Computed values

According to SevenNet-0 (machine-learned potential), Ga5AlAsSb5 (space group Cm) has a cell volume per atom of 29.0 A^3/atom. According to DFT-PBE, GeSi3 (space group P3m1) (+2.4% biaxial strain in the (0001) plane, other dimensions held) has a calculated bandgap energy of 0.17 eV. According to DFT-r2SCAN, monoclinic LiAgMn2F6 (space group P21/m) has a magnetic moment per atom of 0.00 Bohr magnetons per atom. According to DFT-r2SCAN, tetragonal BaCaTi2O6 (space group P4/mmm) (-0.5% uniaxial strain along [110]) has a ⟨ε⊥⟩ of 0.118 %. According to DFT-PBEsol, orthorhombic Ta3WVC5 (space group Imm2) has a unit-cell parameter a of 3.089 angstrom, a b lattice parameter of 4.372 angstrom, a lattice constant c of 15.47 angstrom, a calculated density of 13.32 g/cm3, a mean distance to the closest neighbouring atom of 2.167 angstrom and a shortest bond length from C to its first coordination sphere of 2.137 angstrom. At the PBE+U level, cubic elpasolite K2NaCrF6 shows a unit-cell parameter a of 8.436 angstrom. In the lab, it shows a = 8.275 Å (elpasolite). According to DFT (LDA), orthorhombic ZrTi2Nb2N5 (space group Imm2) (remark: doubtful: it includes the strain energy of another functional's geometry) has a formation enthalpy of -1.84 eV/atom. According to DFT-HSE06, tetragonal Ge2TiZrO6 (space group P4/mmm) has a calculated bandgap energy of 2.67 eV. According to PET-OMAD-S (machine-learned potential), luzonite-type Ga3InP4 (space group P-43m) has a formation enthalpy of -0.33 eV/atom. At the MACE-MPA-0 (machine-learned potential) level, orthorhombic Zn3STe2 (space group C222) (+1.2% biaxial strain in the (001) plane) shows an elastic strain energy of 1.402 meV atom⁻¹ and a mean in-plane stress σ∥ (positive = tensile) of 0.709 GPa. According to DFT-PBEsol, orthorhombic WTi3O8 (space group C222) has a unit-cell parameter a of 5.441 angstrom, a b lattice parameter of 9.463 angstrom, a lattice constant c of 5.443 angstrom, a calculated density of 5.397 g/cm3, a mean distance to the closest neighbouring atom of 1.939 angstrom and a shortest bond length from O to its first coordination sphere of 1.917 angstrom. According to SCAN, orthorhombic gallium antimonide (space group Cmcm) (at 2 GPa) (remark: doubtful: it includes the strain energy of another functional's geometry) has an enthalpy difference with respect to the R-3m structure of -221.4 meV atom⁻¹. According to DFT-PBEsol, monoclinic LuScTa2O8 (space group P2) has a bulk modulus of 163 GPa. At the MACE-MPA-0 (machine-learned potential) level, monoclinic PtPdNi2Ge4 (space group Pm) shows a cell volume per atom of 15.3 A^3/atom. At the DFT-PBEsol level, monoclinic VNbAs2Cl2 (space group P2/m) shows a cell volume per atom of 19.0 A^3/atom. According to DFT-PBE, orthorhombic NiAl7 (space group Cmmm) (-2% uniaxial strain along [100]) has a largest Al–ligand distance in the first coordination shell of 3.185 angstrom and a ⟨ε⊥⟩ of 0.832 %. At the LAK level, trigonal AlBN2 (space group P3m1) (-2.4% biaxial strain in the (0001) plane) shows a cell volume per atom of 8.0 A^3/atom. According to DFT-PBE, trigonal Sr3HfTi2O9 (space group P-3m1) has a hole eff. mass (directional harmonic avg.) of 1.131 m_e. According to PET-OMAD-S (machine-learned potential), trigonal GaTaC2 (space group P3m1) has an elastic stiffness constant C44 of 36.02 GPa, a Hill-averaged Poisson ratio of 0.357, a polycrystalline longitudinal sound velocity of 5.162 km s⁻¹, a polycrystalline shear wave velocity of 2.437 km s⁻¹ and a θD from elastic constants of 343.9 K. According to PBE0@PBE, monoclinic CdHgZn2S4 (space group Cm) (-3.6% biaxial strain in the (010) plane) has a calculated Eg (direct) of 2.632 eV. According to DFT-HSE06, a sheet of GeSnSe4 (remark: doubtful: the step to a band edge, which was taken from another method's bands, may not hold here) has a calculated Eg (direct) of 0.996 eV. At the DFT-r2SCAN level, cubic MgAuAl (space group F-43m) (on the lattice of LuAuAl) shows a lowest Γ-point phonon frequency excluding acoustic modes (imaginary reported as negative) of 135.0 cm⁻¹. At the SevenNet-0 (machine-learned potential) level, monoclinic TaNb3C2N2 (space group C2/m) (+1.5% biaxial strain in the (100) plane) shows an elastic strain energy of 5.035 meV atom⁻¹ and a mean in-plane stress σ∥ (positive = tensile) of 4.788 GPa. At the DFT-PBEsol level, B1 yttrium monoselenide (at 1 GPa) shows a DOS near EF (about ±0.2 eV) of 0.487 states/eV per atom, an average band velocity magnitude at EF of 8.603 10⁵ m/s and a m.p. of 2445 K. In experiments on YSe (Fm-3m) at ambient pressure, the melting point is 2380 K (polycrystal, visual polythermal analysis). According to DFT-PBEsol, monoclinic Si2CGe (space group Pm) has a unit-cell parameter a of 5.771 angstrom, a b lattice parameter of 3.462 angstrom, a lattice constant c of 6.130 angstrom, a calculated density of 3.818 g/cm3, a mean distance to the closest neighbouring atom of 2.051 angstrom and a ∠(a, c) of the conventional cell of 90.22 degrees. According to DFT (LDA), orthorhombic antimony sulfoiodide (space group Pnma) (+4.5% shear strain between [010] and [100]) has a hole eff. mass (directional harmonic avg.) of 0.420 m_e, an elastic strain energy of 2.390 meV atom⁻¹ and a shear stress of 0.610 GPa. According to PET-MAD-S 1.6 (machine-learned potential), trigonal Zn6SSe5 (space group P3m1) has an elastic stiffness constant C44 of 24.75 GPa, a Hill-averaged Poisson ratio of 0.296, a polycrystalline longitudinal sound velocity of 4.478 km s⁻¹, a polycrystalline shear wave velocity of 2.409 km s⁻¹ and a θD from elastic constants of 284.8 K. According to DFT-PBE, trigonal Hf2Zr3TiN6 (space group P3m1) (-3.6% biaxial strain in the (0001) plane) has a DOS near EF (about ±0.4 eV) of 0.313 states/eV per atom. At the DFT-PBEsol level, rhombohedral CoAlO3 (space group R-3) (at 6 GPa) (remark: doubtful) shows a hole eff. mass (directional harmonic avg.) of 3.877 m_e. At the rVV10 level, ScGe2SbTe5 (space group P3m1) (remark: without LO-TO splitting) shows an ω_max(Γ) of 219 cm⁻¹. At the PET-OMat-S+D3(BJ) (machine-learned potential) level, trigonal MgCd2ZnSe4 (space group P3m1) shows a formation enthalpy of -0.73 eV/atom. At the DFT (LDA) level, orthorhombic Pt3NiSi4 (space group Cmc21) shows a calculated bandgap energy of 0.00 eV.